First-principles data

Compound  Symmetry  Functional  Result  experiment
barium indium tantalate  P4/mmm, no. 123  r2SCAN  volume per atom 14 Å³ per atom  -
wurtzite ZnTe  P63mc  r2SCAN  volumetric mass density 5.61 g cm⁻³; decomposition energy (negative if stable) 6 meV per atom; crystal binding energy relative to isolated atoms 2.43 eV atom⁻¹  ZnTe (ZnS type, F-43m): cohesive energy = 109 kcal/mol (atomization enthalpy at 298 K, thermochemical cycle); ZnTe (cubic, F-43m): density = 5.51 g/cm³ (298 K)
MoKrI3  Pmma, no. 51  r²SCAN+rVV10  enthalpy of formation -0.3 eV atom⁻¹  -
Pt2Eu2SiP  P-6m2, no. 187  PBE  enthalpy of formation -1.1 eV atom⁻¹  -
CaPdSi3  I4mm  r2SCAN  volumetric mass density 4.36 g cm⁻³; crystal binding energy relative to isolated atoms 4.56 eV atom⁻¹; DOS at EF 0.29 per eV per atom  -
Co9H  P63mc, no. 186  r2SCAN  maximum local moment m_max 1.93 μ_B; Js 1.87 T; magnitude of the spin polarization at the Fermi level 63 %; min(E_non-FM) − EFM 135 meV per magnetic atom  -
AuCo4Zr  F-43m, no. 216  r2SCAN  volume per atom 13 Å³ per atom  -
NiRbO2  C2/m, no. 12  r²SCAN+U  enthalpy of formation -1.1 eV atom⁻¹  -
caesium hexafluorosilicate  Fm-3m, no. 225  r2SCAN  modulus of elasticity in shear 7 GPa; E 19 GPa  -
Ag6GdGe2  I4/mmm, no. 139  r2SCAN  computed energy band gap 0.0 eV  -
CoCsO2  I-42d, no. 122  HSE06  maximum local moment m_max 2.83 μ_B; Js 0.00 T; min(E_non-FM) − EFM -218 meV per magnetic atom  CoCsO2 (Cmce): ordered moment = 2.628 μB (for Co, 300 K, neutron powder diffraction)
AgLi2Ge  R-3m, no. 166  r2SCAN  enthalpy of formation -0.3 eV atom⁻¹  -
RbClF4  P4/mmm, no. 123  r²SCAN+rVV10  computed energy band gap 3.9 eV  -
Ru2TeSe3  R-3, no. 148  r2SCAN  volumetric mass density 8.25 g cm⁻³; crystal binding energy relative to isolated atoms 4.16 eV atom⁻¹  -
Tl2GeTe4  I222  r²SCAN+rVV10  enthalpy of formation -0.1 eV atom⁻¹  -
LuCs2Cl5  Cmcm, no. 63  PBE  net spin moment 0.0 μ_B/atom  -